{"formula": "tetragonal intermetallic Sc3CoIn2", "sg": "P4/mmm, no. 123", "case": "under 10 GPa", "xc": "PBEsol+SOC", "calculated band gap [eV]": 0.00}
{"formula": "tetragonal intermetallic Cu2CoAl4", "sg": "P4/mmm, no. 123", "xc": "PBEsol+DMFT", "calculated band gap [eV]": 0.00}
{"formula": "Mg4RuCu3", "sg": "P4/mmm", "xc": "hybrid DFT (HSE06)", "calculated band gap [eV]": 0.00}
{"formula": "Zr2S2TeSe", "sg": "Pmc21", "xc": "HSE06+D3(BJ)", "calculated band gap [eV]": 0.29}
{"formula": "Pb2AlBiO6", "sg": "Fm-3m", "xc": "DFT (PBEsol)", "remark": "doubtful: two programs disagree under PBEsol", "calculated band gap [eV]": 0.08}
{"formula": "hanawaltite (Hg7O3Cl2)", "xc": "DFT (r2SCAN)", "calculated band gap [eV]": 1.25}
{"formula": "CdSn5Te6", "sg": "C2/m", "xc": "DFT (LDA)", "calculated band gap [eV]": 0.00}
{"formula": "hexagonal chromium dinitride", "sg": "P6_3/mmc, no. 194", "xc": "B3LYP", "calculated band gap [eV]": 1.16}
{"formula": "cubic scandium magnesium zinc oxide Sc6MgZnO2", "sg": "Fm-3m, no. 225", "case": "(110) biaxial strain, ε = +1.6%", "xc": "hybrid DFT (HSE06)", "calculated band gap [eV]": 0.00}
{"formula": "monoclinic barium titanium gallium oxide BaTi2GaO6", "sg": "Cm, no. 8", "xc": "hybrid DFT (HSE06)", "calculated band gap [eV]": 1.49}
{"formula": "orthorhombic intermetallic Sr2Au2Bi", "sg": "Cmmm, no. 65", "xc": "hybrid DFT (HSE06)", "calculated band gap [eV]": 0.00}
{"formula": "orthorhombic vanadium oxide V4O9", "sg": "Pnma, no. 62", "case": "+0.5% uniaxial strain parallel to [010]", "xc": "hybrid DFT (HSE06)", "remark": "doubtful: the cell isn't fully relaxed", "calculated band gap [eV]": 0.00}
{"formula": "monoclinic In2Al4N3Sb3", "sg": "Cm, no. 8", "case": "at the lattice parameters of In2Al4N3As3", "xc": "hybrid DFT (HSE06)", "calculated band gap [eV]": 0.00}
{"formula": "Sc4LiAg3", "sg": "P4/mmm", "xc": "hybrid DFT (HSE06)", "calculated band gap [eV]": 0.00}
{"formula": "hexagonal uranium iridium boride UIr3B2", "sg": "P6/mmm, no. 191", "case": "+1.5% uniaxial strain parallel to [0001]", "measured": "unstrained UIr3B2 (phase not stated): band gap 0 eV (a metal, no gap)", "xc": "hybrid DFT (HSE06)", "calculated band gap [eV]": 0.00}
{"formula": "monoclinic zirconium cobalt nickel silicide Zr4Co3NiSi4", "sg": "Pm, no. 6", "case": "shear strain of +2.25% between the [010] and [001] directions", "xc": "DFT (r2SCAN)", "calculated band gap [eV]": 0.00}
{"formula": "tetragonal W3GeSi5", "sg": "I4mm, no. 107", "xc": "hybrid DFT (HSE06)", "calculated band gap [eV]": 0.00}
{"formula": "monoclinic PbGeBr4", "sg": "C2, no. 5", "xc": "SCAN+rVV10", "calculated band gap [eV]": 2.51}
{"formula": "rhombohedral intermetallic CsCuTlBi", "sg": "R3m, no. 160", "xc": "DFT (LDA)", "calculated band gap [eV]": 0.00}
{"formula": "tetragonal strontium aluminum niobate", "sg": "P4/mmm, no. 123", "case": "+1% uniaxial strain parallel to [001]", "xc": "HSE12", "calculated band gap [eV]": 2.30}
{"formula": "Ag3AsS4", "sg": "Pmn21", "case": "-1% biaxial strain in the (100) plane", "xc": "hybrid DFT (HSE06)", "calculated band gap [eV]": 1.72}
{"formula": "trigonal ScBi3Sb2Te9", "sg": "P3m1, no. 156", "case": "+0.5% uniaxial strain parallel to [11-20]", "xc": "HSE06+D3", "calculated band gap [eV]": 0.64}
{"formula": "fluorite hafnium dioxide", "measured": "HfO2 (P21/c): band gap 5.9 eV", "xc": "hybrid DFT (HSE06)", "calculated band gap [eV]": 5.41}
{"formula": "tetragonal calcium tin nitride CaSnN2", "sg": "P4/nmm, no. 129", "case": "at the lattice parameters of CaZrN2", "measured": "unstrained CaSnN2 (R-3m): band gap 2.3 eV (UV-vis diffuse reflectance)", "xc": "DFT (LDA)", "calculated band gap [eV]": 0.53}